{"formula": "NH₆AsO₄", "sg": "I-42d, #122", "xc": "PBE", "electronic permittivity": 2.51}
{"formula": "CdTe", "measured": "electronic permittivity = 7.1", "xc": "r2SCANh", "electronic permittivity": 7.06}
{"formula": "perovskite TbMnO₃", "case": "on the r2SCAN structure", "measured": "electronic permittivity = 5.07 (orthorhombic distorted perovskite, single crystal, along a, infrared reflectivity)", "xc": "HSE06", "remark": "on the structure from r²SCAN", "electronic permittivity": 4.92}
{"formula": "K₂Mo₂O₇", "sg": "P-1, #2", "case": "on the r2SCAN+D4 structure", "xc": "r²SCAN", "electronic permittivity": 3.19}
{"formula": "CdI2-type CoBr₂", "xc": "PBE+D3", "remark": "D3 may have made this false", "electronic permittivity": 8.89}
{"formula": "rock-salt RbCl", "sg": "Fm-3m, #225", "measured": "electronic permittivity = 2.19", "xc": "PBE", "electronic permittivity": 2.28}
{"formula": "rock-salt KF", "measured": "electronic permittivity = 1.85", "xc": "RPBE", "electronic permittivity": 1.88}
{"formula": "BaGa₂Si₂O₈", "sg": "C2/c, #15", "xc": "r2SCAN0", "electronic permittivity": 2.54}